CrN (space group I4/mmm), +2.4% biaxial strain in the (001) plane, other dimensions held
functional: DFT-LDA
total magnetic moment per atom: 0.00 μB/atom

GaInSSe (space group #187), +1.5% (0001) biaxial strain, out-of-plane dimension fixed
functional: PBE+D3(BJ)
lowest q = 0 optical phonon frequency ν<sub>opt</sub> (minus sign if imaginary): 18.73 1/cm

BiCuO<sub>2</sub> (space group #99)
functional: PBE+D3(BJ)
mass density: 8.918 g cm⁻³
mean nearest-neighbour (NN) spacing: 2.120 Å
a: 4.061 Å
lattice parameter c: 3.439 Å
⟨d⟩ from the Cu site to its 4 NNs: 2.053 Å

B11 CuTi, uniaxial strain ε = +0.75% along [110]
functional: EAM (force field)
energy relative to the unstrained structure: 0.239 meV/atom
tension-positive uniaxial stress: 0.771 GPa

PbNa<sub>2</sub>GeS<sub>4</sub> (space group #12)
functional: DFT (PBE)
heat of formation: -0.58 eV atom⁻¹

ScLiC2 (space group P4/nmm)
functional: PET-OMat-S (machine-learned potential)
Voigt–Reuss–Hill shear modulus: 72.83 GPa
isotropic Young's modulus in the Voigt–Reuss–Hill (VRH) scheme: 175.3 GPa
second-order elastic constant C<sub>11</sub>: 189.2 GPa
second-order elastic constant C<sub>12</sub>: 85.19 GPa
second-order elastic constant C<sub>13</sub>: 24.66 GPa
second-order elastic constant C<sub>33</sub>: 238.7 GPa

ordered Mg<sub>0.5</sub>Zn<sub>0.5</sub>O (space group #122)
functional: PBE+D3(BJ)
second-order elastic constant C<sub>33</sub>: 165.6 GPa
second-order elastic constant C<sub>44</sub>: 70.79 GPa

Sn<sub>4</sub>Pb<sub>4</sub>CuAu (space group #5)
functional: DFT (PBE)
a: 6.815 Å
b-axis length: 11.90 Å
lattice parameter c: 6.723 Å
mass density: 9.525 g cm⁻³
mean nearest-neighbour (NN) spacing: 2.854 Å
interaxial angle β in the conventional cell: 90.15 degrees

smithsonite (ZnCO3) (space group R-3c), at 15 GPa
functional: DFT (PBEsol)
electron effective mass m*: 0.74 mₑ

Ni<sub>3</sub>PtGeSi<sub>3</sub> (space group #6), +1.2% biaxial strain parallel to (001)
functional: DFT (PBE)
maximum distance from Si to its first-shell neighbors: 2.765 Å
ε<sub>⊥</sub> (normal to the (001) plane): -1.281 %

L12 Ni<sub>3</sub>Mn (space group #221)
functional: WC
cell volume per atom: 10.8 Å³ per atom
experimental value: volume 11.60 Å³/atom (diffraction)

paraelectric lithium metatantalate
functional: DFT (r2SCAN)
cell volume per atom: 10.6 Å³ per atom
experimental value: LiTaO3 (R3c): volume 10.57 Å³/atom (293 K, diffraction)

half-Heusler NiScSb (space group #216)
functional: DFT (PBEsol)
Hill-averaged Poisson ratio: 0.234
longitudinal wave velocity of the polycrystalline aggregate: 5.554 km/s
aggregate shear-wave velocity V<sub>S</sub>: 3.275 km/s
Debye characteristic temperature from elastic data: 409.9 K

InCd<sub>2</sub>YO<sub>5</sub> (space group #194)
functional: DFT (PBEsol)
B<sub>0</sub>: 130 GPa

cristobalite-like boron arsenate
functional: HSE03
calculated E<sub>g</sub>: 6.16 eV

BaSrF2Cl2 (space group Imma), +0.75% uniaxial strain along [001]
functional: DFT (PBE)
calculated minimum direct band gap: 5.683 eV